Simulation summary

## monoclinic Cd2BaRb2O4 (C2/m)
r²SCAN results
lattice constant a: 13.12 Å
lattice constant b: 3.905 Å
lattice constant c: 9.546 Å
density: 5.200 g/cm³
mean distance to the nearest neighbour: 2.345 Å
β of the conventional cell: 128.8 °

## orthorhombic Zr3TiN4 (Pmmm)
r²SCAN results
volume: 11.5 Å³ per atom

## orthorhombic Na2RbH3 (Immm)
DFT-LDA results
elastic Debye temperature: 340.3 K

## tetragonal MnLaAs (P4/nmm)
vdW-DF-C09 results
formation energy: -0.64 eV per atom

## L12 Pt3Mn (Pm-3m), +2% isotropic strain within the (111) plane
AM05 results
net magnetic moment: 1.06 μB per atom
measured: unstrained Pt3Mn (Cu3Au type, Pm-3m): saturation moment per atom = 1.03 μB (77 K)

## CuY3N (Pm-3m)
GGA-PBEsol results
Drude plasma energy (mean over directions): 3.254 eV
resistivity times mean free path, ρλ (mean over directions): 11.97 10⁻¹⁶ Ω m²
Poisson's ratio (Hill average): 0.301
longitudinal speed of sound in a polycrystal: 5.105 km/s
transverse speed of sound in a polycrystal: 2.722 km/s
elastic Debye temperature: 330.4 K

## α-V2O5 (Pmmn), +3% biaxial strain in the (100) plane, other dimensions held
GGA-PBEsol results
remark: without LO-TO splitting
highest zone-center phonon frequency: 1036 cm⁻¹
measured: unstrained V2O5 (Pmmn): highest zone-centre phonon = 992 cm⁻¹ (Raman spectroscopy)

## stannite-type CdCu2SiTe4, +2% isotropic strain within the (110) plane
r²SCAN results
volume: 28.7 Å³ per atom

## orthorhombic MgCd3SeTe3 (Pmm2)
GGA-PBEsol results
formation energy: -0.53 eV per atom

## ZrGe2N4 (R3m)
HSE results
calculated smallest direct gap: 2.066 eV

## rhombohedral ScBiSbInO6 (R3), pressure: 6 GPa
r²SCAN results
static dielectric constant: 23.8

## tetragonal GaInBa6O10 (I-42m)
HSE results
calculated band gap: 0.00 eV